Computed values

Ga4In2PAs5 (space group Cm), neutral arsenic vacancy (site 2 of 5), 36-atom cell by DFT-PBEsol -> calculated widest gap in the density of states around E_F 0.233 eV, calculated energy separation between the highest filled and lowest empty states 0.000 eV
Pb5SSe3Te (space group Cm), neutral selenium vacancy (site 1 of 3), 30-atom cell by GW (G₀W₀@PBEsol) -> calculated widest gap in the density of states around E_F 0.540 eV, calculated energy separation between the highest filled and lowest empty states 0.540 eV
YAlO3 (space group Pnma) by hybrid DFT (HSE06) -> calculated widest gap in the density of states around E_F 7.376 eV, calculated energy separation between the highest filled and lowest empty states 7.376 eV
cubic inverse perovskite Ca3GeO by HISS -> calculated widest gap in the density of states around E_F 0.747 eV, calculated energy separation between the highest filled and lowest empty states 0.747 eV [experimental value: Ca3GeO (Imma): optical gap 0.8 eV (from a Tauc plot for a direct gap, at room temperature, by diffuse reflectance, on a pressed powder)]
Hg3Cd3MgS7 (space group P1), aluminum-for-cadmium substitution (site 1 of 3), 1 in 6 by hybrid DFT (HSE06) -> calculated widest gap in the density of states around E_F 1.280 eV, calculated energy separation between the highest filled and lowest empty states 0.000 eV
ZnAuCsSe2 (space group C2/m) by DFT-PBEsol -> calculated widest gap in the density of states around E_F 1.647 eV, calculated energy separation between the highest filled and lowest empty states 1.647 eV
Bi2Ba2O2Te3 (space group C2/m) by hybrid DFT (HSE06) -> calculated widest gap in the density of states around E_F 1.685 eV, calculated energy separation between the highest filled and lowest empty states 1.685 eV
RhBO3 (space group R-3c) by hybrid DFT (HSE06) -> calculated widest gap in the density of states around E_F 3.150 eV, calculated energy separation between the highest filled and lowest empty states 3.150 eV
iron trigallide (FeGa3) (space group P4_2/mnm), zirconium-for-iron substitution, 1 in 8 by hybrid DFT (HSE06) -> calculated widest gap in the density of states around E_F 0.536 eV, calculated energy separation between the highest filled and lowest empty states 0.536 eV
ZnGa6SnN8 (space group Pm) by DFT (LDA) -> calculated widest gap in the density of states around E_F 0.787 eV, calculated energy separation between the highest filled and lowest empty states 0.787 eV
SnSi5Ge6 (space group P2), Sb substituting for Ge (next to 3 Si and 1 Sn), 1 in 12 by GFN1-xTB (tight binding) -> calculated widest gap in the density of states around E_F 0.337 eV, calculated energy separation between the highest filled and lowest empty states 0.000 eV
GaSc4N5 (space group I4/mmm), titanium-for-scandium substitution (site 2 of 2), 1 in 20 by hybrid DFT (HSE06) -> calculated widest gap in the density of states around E_F 0.887 eV, calculated energy separation between the highest filled and lowest empty states 0.000 eV
SrBaTe2 (space group R-3m), neutral copper at an interstitial site, 28-atom cell by hybrid DFT (HSE06) -> calculated widest gap in the density of states around E_F 2.239 eV, calculated energy separation between the highest filled and lowest empty states 0.000 eV
AgKCsSb (space group Ama2) by DFT-PBEsol -> calculated widest gap in the density of states around E_F 1.274 eV, calculated energy separation between the highest filled and lowest empty states 1.274 eV
W2S3Se (space group P3m1), neutral selenium vacancy, 24-atom cell by DFT (r2SCAN) -> calculated widest gap in the density of states around E_F 0.577 eV, calculated energy separation between the highest filled and lowest empty states 0.577 eV
ilmenite-type VCuO3 (space group R-3), titanium-for-copper substitution, 1 in 8 by DD-RSH-CAM (remark: doubtful: the cells may be in different spin or electronic states, so their differences needn't come from the stated change) -> calculated widest gap in the density of states around E_F 1.444 eV, calculated energy separation between the highest filled and lowest empty states 1.444 eV
NaY2AgSe4 (space group P2/m) by HSE12s -> calculated widest gap in the density of states around E_F 2.589 eV, calculated energy separation between the highest filled and lowest empty states 2.589 eV
Al3In2N5 (space group I-4m2), neutral nitrogen vacancy (site 3 of 3), 50-atom cell by hybrid DFT (HSE06) -> calculated widest gap in the density of states around E_F 2.798 eV, calculated energy separation between the highest filled and lowest empty states 0.000 eV
Ga5In3N8 (space group Cm), germanium-for-indium substitution (site 2 of 3), 1 in 6 by hybrid DFT (HSE06) -> calculated widest gap in the density of states around E_F 1.842 eV, calculated energy separation between the highest filled and lowest empty states 0.000 eV
BaP3 (space group C2/m), arsenic-for-phosphorus substitution (3-fold site), 1 in 24 by DFT (r2SCAN) -> calculated widest gap in the density of states around E_F 0.814 eV, calculated energy separation between the highest filled and lowest empty states 0.814 eV
InYSe3 (space group P3m1), tellurium-for-selenium substitution (next to 1 In), 1 in 27 by HSE06+D3(BJ) -> calculated widest gap in the density of states around E_F 1.429 eV, calculated energy separation between the highest filled and lowest empty states 1.429 eV
TeSe2, sheet by hybrid DFT (HSE06) -> calculated widest gap in the density of states around E_F 0.933 eV, calculated energy separation between the highest filled and lowest empty states 0.933 eV
disilicon dinitride oxide (Si2N2O) (space group Cmc2_1), copper-for-silicon substitution, 1 in 16 by hybrid DFT (HSE06) -> calculated widest gap in the density of states around E_F 4.505 eV, calculated energy separation between the highest filled and lowest empty states 1.221 eV, net spin magnetisation per cell 3 μB, largest local spin magnetic moment μ_spin 0.976 μB
tetragonal LaVO4 (space group I41/amd), W substituting for V, 1 in 6 by vdW-DF3-opt2 -> calculated widest gap in the density of states around E_F 3.058 eV, calculated energy separation between the highest filled and lowest empty states 0.000 eV [experimental value: undoped LaVO4 (monoclinic monazite, P21/c): band gap 3.5 eV (powder)]